a-Ta₂O₅ with an OH site density of 4.7 sites/nm², reaction O-H* + MoO2Cl2 → O-MoO2Cl* + HCl at a full inhibitor layer of bis(dimethylamino)dimethylsilane (bound by SiMe2(NMe2)2 + H* → SiC4H12N* + C2H7N; 3.1 per nm²), surface cell area 1.27 nm² by r2SCAN+rVV10 (remark: not checked against measurements; an unconfirmed saddle; one patch of a glass that a learned potential made; the slab has a lower form) -> saddle-point energy relative to the isolated reactants 0.46 eV, reaction barrier from the adsorbed state 1.39 eV, change in transition-state energy due to the inhibitor (inhibited − uninhibited, most favorable site on each) 1.71 eV
a single Ir adatom on Ir(111) with Si in a quarter of its top layer by transition-state theory on RPBE (remark: not checked against measurements; probably depends on the cell's size; the added element's arrangement is assumed; the prefactor is assumed, and may be tenfold off) -> surface exchange rate per path for the adatom at 25 °C 1.7e+07 s⁻¹, surface exchange rate per path for the adatom at 100 °C 2.8e+08 s⁻¹, surface exchange rate per path for the adatom at 250 °C 7.4e+09 s⁻¹, surface exchange rate per path for the adatom at 400 °C 4.8e+10 s⁻¹
wurtzite AlN (P63mc), C on N's site, charge 0, spin 1/2, about Cs symmetry, nucleus: Al with 4 N at 1.89 to 1.92 Å, 4.79 Å from the atom with the most spin by r2SCAN on HSE06 geometries (remark: the isotropic part lacks core polarization) -> isotropic ²⁷Al HFCC 6.39 MHz, axial hyperfine coupling constant b of ²⁷Al with A∥ = a + 2b 1.54 MHz
bare Ru(0001), reaction [C7H5O]* + HfCp(NMe2)3 → NMe2* + [C7H5O]Hf(C5H5)(NMe2)2* (HfCp(NMe2)3 = (cyclopentadienyl)tris(dimethylamido)hafnium) at a full inhibitor layer of benzaldehyde (bound by benzaldehyde → C7H5O* + ½ H2; 2.5 per nm²), less one molecule per cell,, 1.57 nm² cell by rev-vdW-DF2//r2SCAN+rVV10 (remark: not checked against measurements; an unconfirmed saddle) -> saddle-point energy relative to the isolated reactants 0.43 eV, reaction barrier from the adsorbed state 1.42 eV
alpha-quartz SiO2 (P3221), As on Si's site next to Ge on Si's site, charge -1, atom: Ge with 4 O at 1.72 to 1.75 Å, part of the defect by DFT (r2SCAN) -> ground-state partial charge on germanium from Bader analysis 2.56 e
amorphous phase of In-Ga-Zn-O with 5:1:6 cation stoichiometry, In atom (bonded to 6 O at 2.08 to 2.29 Å), defect-free quenched configuration #3 by HSE06 on r2SCAN geometries (remark: such values missed their lab check, which had only other elements; a learned potential made the glass; the sign means little, as η is near 1) -> QCC C_Q for In-115 190 MHz
transfer of the cyclo-C(CHCH₃)CHCHCHCH ligand from the Mo adatom of Mo(cyclo-C(CHCH₃)CHCHCHCH)* to the Mo(110) surface by r2SCAN+rVV10//rev-vdW-DF2 (remark: this method puts whole depositions too far uphill) -> ΔrE for separately adsorbed species -0.01 eV
a shorted capacitor of wurtzite ZnO (0001) between Al(111) electrodes, 8 cation planes thick, fcc Al strained to fit the film, single domain by r2SCAN+rVV10 (remark: this method missed its lab check; an electrode reconstructed; an interface reacted; sensitive to the k-mesh; carriers spilled into the film in r2SCAN+rVV10, so barriers and fields reflect a pinned band edge, not the interface; includes any change in the interface's bonding) -> change in the interfacial barrier EC − EF on ferroelectric switching (P away from minus toward the electrode) -0.13 eV, switching-induced shift of the electron injection barrier, extrapolated to a thick film (P away from minus toward the electrode) -0.13 eV, effective screening length λ_eff -0.007 Å
HN(CH₃)₂* on Si-terminated CoSi₂(111) by RPBE//rev-vdW-DF2 (remark: the same calculation in rev-vdW-DF2 missed its lab check) -> adsorbate binding energy (negative = attractive) -0.47 eV, formation energy relative to CH₄(g), NH₃(g) and H₂(g) 1.72 eV
Hf(NMe2)4 adsorbed on chlorinated monoclinic HfO2(-111), with 2.3 terminal Cl and 6.9 bridging Cl per nm², 0.76 intact molecules per nm² by HSE06-D3//r2SCAN+rVV10 (remark: not checked against measurements) -> electronic adsorption energy ΔE_ads, exothermic negative -0.90 eV
bare α-Al2O3(0001), recoil ejection of Al from the surface, kick along the outward normal to the Al atom, which has 3 Al-O bonds to the surface and is outermost, 1.37 nm² cell at 0 K, one trajectory after a recoil of 16.96 eV by r2SCAN molecular dynamics -> F_restoring on Al at t = 4.94 fs 5.13 eV/Å, F_restoring on Al at t = 10.31 fs 9.07 eV/Å, F_restoring on Al at t = 15.52 fs 7.15 eV/Å, F_restoring on Al at t = 23.02 fs 3.00 eV/Å, F_restoring on Al at t = 31.72 fs 2.83 eV/Å, F_restoring on Al at t = 40.14 fs 2.25 eV/Å
gas-phase dissociative electron attachment e⁻ + MeCHO → CH2CHO⁻ + H, parent molecule: acetaldehyde by r2SCAN-D4//ωB97X-D3(BJ) (remark: not checked against measurements) -> thermodynamic energy threshold E_thr at 0 K 2.12 eV
dissociation of rearranged TiHF₃⁺ into TiF₃ and H⁺ in the gas phase by ωB97M-V//ωB97X-D3(BJ) (remark: not checked against measurements) -> energy change on dissociation at 0 K 6.41 eV
Au (Fm3̄m), Co_Au at the (111) intrinsic stacking fault by RPBE on r2SCAN geometries (remark: not checked against measurements) -> segregation energy at the site closest to the fault plane (negative = bound) 0.058 eV, ΔE_seg (most favorable site near the fault, negative = segregation favored) 0.003 eV
α-Ga2O3 (R-3c), interstitial Fe, charge +2, 4 unpaired electrons, no free-carrier scattering, 1e20 defects/cm³, averaged over directions by r2SCAN + T-matrix and Boltzmann transport (remark: this method missed its lab check on dopants that give free carriers; the defect's scattering is probably a little low; leaves out scattering by the defect's spin or reorientation) -> reduction in lattice thermal conductivity at 300 K 24 %, excess thermal resistivity at 300 K 19 m K/kW
AlCu (C2/m), Si replacing Cu (Si_Cu), 2a sublattice of Cu, cell setting with β = 125° by PBEsol + defect scattering theory (remark: not checked against measurements) -> isotropic average of the dilute-limit defect resistivity per at.% 6.87 μΩ cm per at.%
the gas-phase dissociation GaMe(OSiMe3) → GaMe + OSiMe3 by ωB97M-V//ωB97X-D3(BJ) (remark: not checked against measurements) -> bond dissociation energy at 0 K 3.01 eV
clean Si(001)-2×1, strained by −1.5% in its plane, reaction GeH4(g) → GeH3* + H* (dissociative adsorption) at the two atoms of one dimer (bare Si and bare Si), 2.29 nm² cell by rev-vdW-DF2//r2SCAN+rVV10 (remark: r2SCAN+rVV10 missed its lab check on barriers) -> energy barrier measured from the adsorbed state 0.38 eV, energy of the transition state above the separated reactants -0.02 eV, Ea,rev 2.13 eV
rutile TiO₂ codoped with 1 Y_Ti and 1 Cl_O per 8 f.u., stress-free monoclinic cell (Cm), most stable ordering examined, axes of the rutile prototype with a ≤ b, constant-strain values for one domain at 0 K by DFT (LDA) (remark: the same calculation in r2SCAN+rVV10 missed its lab check; the cell is polar, so this may be a frozen ferroelectric's response; undoped rutile TiO2 comes out much too soft) -> lowest principal static k-value 19.7, middle eigenvalue of ε_static 42.4, ε_static (largest eigenvalue) 114
β-Si3N4 (P63/m), vacancy of N, charge +3, on the N site with 3 Si at 1.73 Å, atom: Si with 3 N at 1.66 Å, 2.4 Å from the defect by r2SCAN ΔSCF (remark: such values missed their lab check; the frozen core may make Si's shifts 10 to 20% too large) -> Si 2p core-level binding energy shift from the defect-free crystal 2.11 eV, initial-state component of the silicon 2p XPS chemical shift, referenced to the defect-free host 2.22 eV, final-state contribution to the Si 2p core-level shift relative to the perfect crystal -0.11 eV
amorphous Ga-Zn oxide (Ga:Zn = 2:1), O atom (bonded to 2 Ga and 1 Zn at 1.82 to 2.00 Å), defect-free, quenched sample 2 by LAK on r2SCAN geometries (remark: such values missed their lab check; a learned potential made the glass) -> ¹⁷O quadrupole coupling constant (C_Q) 5.03 MHz
LaNiPO (P4/nmm) by DFT (r2SCAN) -> unit cell dimension a 4.012 Å, length of lattice vector c 8.232 Å; vs expt.: a = 4.046, c = 8.1 Å (296 K, diffraction)
monoclinic P21/c Hf₀.₇₅Zr₀.₂₅O₂ with 3.12% cation-site Ba doping and 1.56% of O sites vacant for charge compensation, σ = 0, single SQS configuration, Hf₂₃Zr₈BaO₆₃ by DFT-PBEsol (remark: not checked against measurements) -> shortest cell edge in the pseudocubic setting 5.106 Å, intermediate pseudocubic lattice constant 5.212 Å, long-axis lattice parameter of the pseudocubic cell 5.283 Å
reaction Hf(SH)₂(g) + e⁻ → Hf(SH)⁺(g) + SH(g) + 2e⁻ by PBE0-D3(BJ)//ωB97X-D3(BJ) (remark: not checked against measurements) -> thermodynamic energy threshold E_thr at 0 K 10.72 eV